First-principles data

- beta′-AgZn (Pm-3m): PBE elastic constant C44 54.32 GPa, polycrystalline Poisson's ratio ν (Hill average) 0.393; vs expt.: C44 54.8 GPa (ultrasonic pulse-echo data of Matsuo 1980)
- MgPb₂Sb₄Zn (I-4): MACE-MPA-0 (machine-learned potential) elastic constant C44 12.64 GPa